DFT results

## TiSiSe (P4/nmm)
PET-OMAD-S (machine-learned potential) results
formation energy: -0.97 eV per atom

## GeSi$_3$Sr$_2$Zn$_4$ (P$\bar{4}$m2), +2% biaxial strain parallel to (001)
WC results
volume: 19.7 Å³ per atom

## C$_2$H$_5$NO$_2$ (P1), at 4 GPa
DSH results
calculated band gap: 9.13 eV

## HgIn$_4$Pd (P4/mmm), at the lattice parameters of PdZnIn$_4$
PET-OMat-S (machine-learned potential) results
elastic constant C44: 9.24 GPa
Poisson's ratio (Hill average): 0.428
longitudinal speed of sound in a polycrystal: 3.134 km/s
transverse speed of sound in a polycrystal: 1.112 km/s
elastic Debye temperature: 131.2 K

## As$_2$La$_2$O$_2$TiZn (P$\bar{4}$m2), under uniaxial strain of +1.5% in the [100] direction
PBEsol results
density of states within about 0.2 eV of the Fermi level: 0.535 states/eV per atom
energy relative to the unstrained cell: 1.718 meV/atom
uniaxial stress, positive in tension: 1.911 GPa

## C$_2$H$_6$P$_{10}$S$_2$ (P$\bar{1}$)
HSE06+D3(BJ) results
calculated band gap: 0.00 eV

## AgFe$_3$Ti$_8$ (P4/mmm)
LDA results
density of states within about 0.4 eV of the Fermi level: 1.036 states/eV per atom

## GeSSc$_2$ (P3m1)
PBEsol results
volume: 18.6 Å³ per atom

## Co$_3$Ni$_7$ (Amm2), +2% [100] uniaxial strain, lateral dimensions fixed
PET-OMat-S (machine-learned potential) results
energy relative to the unstrained cell: 3.473 meV/atom
uniaxial stress, positive in tension: 5.120 GPa

## Co$_3$Si (P6$_3$/mmc)
OFR2 results
magnetic moment: 0.81 μB per atom

## B$_3$Rh$_2$ (P6$_3$/mmc)
HSE06 results
remark: without LO-TO splitting
highest zone-center phonon: 664 cm⁻¹

## Mn3IrSi (P212121)
PBE results
largest spin moment on one atom: 2.990 μB
expt.: Mn3IrSi (P213): ordered moment = 2.92 μB (for Mn, 5 K, powder neutron diffraction)

## O$_3$PdTe (P2$_1$/m), +2% biaxial strain parallel to (001)
HSE06 results
calculated smallest direct gap: 2.623 eV
median energy of the optical transitions: 7.139 eV

## CSb$_2$Sc$_4$ (I4/mmm)
LDA results
formation energy: -0.95 eV per atom

## GeHg$_3$O$_4$ (P1), +1.5% biaxial strain parallel to (100)
r²SCAN+D3(BJ) results
remark: doubtful
hole mass (harmonic mean over directions): 1.147 m_e

## AsGa$_3$In$_3$P$_5$ (P3m1)
PBEsol results
transverse speed of sound in a polycrystal: 2.870 km/s
elastic Debye temperature: 333.7 K

## AlGaO$_8$V$_2$ (Cm), at the lattice parameters of AlGaNb$_2$O$_8$
HSE06 results
calculated band gap: 3.51 eV

## lead sulphite (PbSO$_3$) (P2$_1$/m)
TPSS results
hole mass (harmonic mean over directions): 2.256 m_e

## InPtTi$_6$ (Pm$\bar{3}$)
PBEsol results
remark: without LO-TO splitting
highest zone-center phonon: 309 cm⁻¹

## HfSe$_6$Sn$_2$ (R$\bar{3}$), biaxially strained by +2% in the (0001) plane, cell otherwise fixed
HSE06+D3 results
mean distance to the nearest neighbour: 2.710 Å
shortest distance from Sn to its first shell of neighbours: 2.714 Å
longest distance from Sn to its first shell of neighbours: 2.715 Å

## cubic molybdenum monocarbide (Fm$\bar{3}$m)
PBEsol results
density of states within about 0.2 eV of the Fermi level: 0.642 states/eV per atom
mean Fermi velocity: 5.743 10⁵ m/s
energy relative to the WC type structure: 296.6 meV/atom

## C$_8$H$_{10}$FNO (P$\bar{1}$)
rVV10 results
remark: doubtful
hole mass (harmonic mean over directions): 7.319 m_e

## Hg$_2$Mg$_5$Se$_7$ (R3m)
r2SCAN results
calculated smallest direct gap: 0.993 eV

## CrFe6Ni7 (P4/mmm), at 1.5 GPa
r2SCAN results
density of states within about 0.4 eV of the Fermi level: 0.661 states/eV per atom
spin polarisation near the Fermi level: -37.25 %
largest spin moment on one atom: 2.914 μB